{"compound": "LaYCu2O4", "space_group": "P-3m1", "method": "r2SCAN+D3(BJ)", "remark": "doubtful", "directionally averaged hole effective mass (harmonic mean) [m_0]": 2.994}
{"compound": "GeSb2S2Te2", "space_group": "R3m", "system": "sheared by +3.6% between the [11-20] and [0001] axes", "method": "rVV10", "remark": "without LO-TO splitting", "maximum zone-center phonon frequency (no LO-TO splitting) [1/cm]": 233}
{"compound": "LaYRhGe", "space_group": "Amm2", "method": "hybrid DFT (HSE06)", "transverse wave speed cT in a polycrystalline solid [km s⁻¹]": 2.333, "θD from the mean sound velocity [K]": 269.2}
{"compound": "ordered BeTe0.25Se0.75", "space_group": "Amm2", "method": "AM05", "remark": "doubtful: it includes the strain energy of another functional's geometry", "formation enthalpy [eV/atom]": -0.57}
{"compound": "Rb2CaCl2I2", "space_group": "I4/mmm", "method": "hybrid DFT (HSE06)", "computed Eg^dir [eV]": 5.243}
{"compound": "Co4Cu5", "space_group": "I4/mmm", "system": "keeping the Co4Pt5 lattice", "method": "PBEsol+DMFT", "computed band gap Eg [eV]": 0.00}
{"compound": "Cu2ZnBr4", "space_group": "P-42m", "system": "at 1.5 GPa", "method": "hybrid DFT (HSE06)", "lowest optical phonon frequency at Γ (imaginary shown as negative) [1/cm]": 45.98}
{"compound": "LiCuGa2Se4", "space_group": "I-4", "method": "SevenNet-0 (machine-learned potential)", "volume per atom [A^3/atom]": 23.3}
{"compound": "CaNi3In2", "space_group": "P6/mmm", "method": "TASK", "density of states within about 0.2 eV of the Fermi energy [states/eV per atom]": 0.381}
{"compound": "In3BAs4", "space_group": "Pmm2", "method": "HISS", "computed Eg^dir [eV]": 0.812}
{"compound": "scheelite calcium wolframate", "measured": "static permittivity = 10 (ceramic, microwave frequency, sintered 1150 C)", "method": "DFT (r2SCAN)", "total (electronic + ionic) dielectric constant": 10.3}
{"compound": "Sr2Al2Si2PN5", "space_group": "P1", "method": "DSH", "computed Eg^dir [eV]": 4.322}
{"compound": "MgPt", "space_group": "P4/mmm", "method": "DFT (PBEsol)", "density of states within about 0.2 eV of the Fermi energy [states/eV per atom]": 0.229}
{"compound": "Mg2Sc2Zn", "space_group": "I4/mmm", "method": "optB86b-vdW", "density of states within about 0.4 eV of the Fermi energy [states/eV per atom]": 0.894}
{"compound": "dipotassium ditelluride", "space_group": "Pbam", "system": "keeping the RbTe lattice", "method": "hybrid DFT (HSE06)", "computed Eg^dir [eV]": 1.546}
{"compound": "ordered CdSiP0.5Sb0.5As", "space_group": "C2", "method": "SG4", "volume per atom [A^3/atom]": 24.2}
{"compound": "CdSn2Se3", "space_group": "P-3m1", "method": "TPSS", "volume per atom [A^3/atom]": 26.1}
{"compound": "Ta3V2W", "space_group": "Cmmm", "method": "DFT (r2SCAN)", "volume per atom [A^3/atom]": 16.1}
{"compound": "seleninyl difluoride", "space_group": "P1", "system": "2 GPa", "measured": "SeOF2 (Pca21) at ambient pressure: volume = 16.44 Å³/atom (diffraction)", "method": "r2SCAN+D3(BJ)", "volume per atom [A^3/atom]": 14.6}
{"compound": "Cs3Sc2AlSb3H3", "space_group": "R3", "method": "DFT (PBEsol)", "remark": "doubtful", "directionally averaged hole effective mass (harmonic mean) [m_0]": 1.577}
{"compound": "CoMo3", "space_group": "Immm", "system": "+1% [001] uniaxial strain", "method": "LDA+SOC", "net magnetic moment μ [Bohr magnetons per atom]": 0.29}
{"compound": "PtAg3", "space_group": "Pm-3m", "system": "+2% (111) biaxial strain, out-of-plane dimension fixed", "method": "mBEEF", "computed band gap Eg [eV]": 0.00}
{"compound": "Na2Li2SrP2", "space_group": "R-3m", "method": "M05-2X", "computed Eg^dir [eV]": 3.754}
{"compound": "Pt2Cu2Al", "space_group": "I4/mmm", "method": "DFT (r2SCAN)", "remark": "without LO-TO splitting", "maximum zone-center phonon frequency (no LO-TO splitting) [1/cm]": 355}